First-principles data

1. B4N2PAs (space group Imm2): LDA theoretical energy gap 0.00 eV
2. AlInYN3 (space group P3m1): LDA theoretical energy gap 1.49 eV
3. SrC2-I: GW (G0W0@PBE) theoretical energy gap 3.59 eV
4. ThPt2Si2 (space group I4/mmm), -1.2% biaxial strain in the (100) plane: LDA theoretical energy gap 0.00 eV
5. GeSb2SeTe3, two-dimensional structure: PBE theoretical energy gap 0.17 eV
6. GaSc4Y3N8 (space group Pmmm): HSE06+D3(BJ)-ATM theoretical energy gap 1.14 eV
7. ZnHgSeTe (space group P3m1): PBE theoretical energy gap 0.00 eV
8. ordered Ge0.9375Si0.0625 (space group P3m1), +2.4% biaxial strain in the (0001) plane: SCAN theoretical energy gap 0.00 eV
9. Al2O3 (space group R-3): GW (G0W0@PBE) theoretical energy gap 8.49 eV; vs observed: Al2O3 (phase not stated): band gap = 9.1 eV (single crystal, from linear temperature dependence to 0 K, VUV reflectance)
10. NaH2OCl (space group Cmcm): HSE06 theoretical energy gap 6.65 eV
11. luzonite-type In0.75Ga0.25As (space group P-43m): PBE0 theoretical energy gap 1.34 eV; vs observed: In0.75Ga0.25As (alloy, F-43m): band gap = 0.57 eV (13 K, photoluminescence)
12. MnAl3 (space group Pm-3m): PBEsol theoretical energy gap 0.00 eV; vs observed: MnAl3 (phase not stated): band gap = 0 eV (metallic, no gap)
13. Pb2NaRbBr6 (space group P4/mmm): HSEsol theoretical energy gap 1.73 eV
14. Pt3TeSSe4, two-dimensional structure: HSE06@PBE theoretical energy gap 1.59 eV
15. ordered Si0.5Ge2.5N4 (space group I-4), +0.75% biaxial strain in the (001) plane: PBE0 theoretical energy gap 4.29 eV
16. ZrHf2GeO8 (space group Pmm2), on the lattice of Hf2ZrNbO8: rSCAN theoretical energy gap 1.09 eV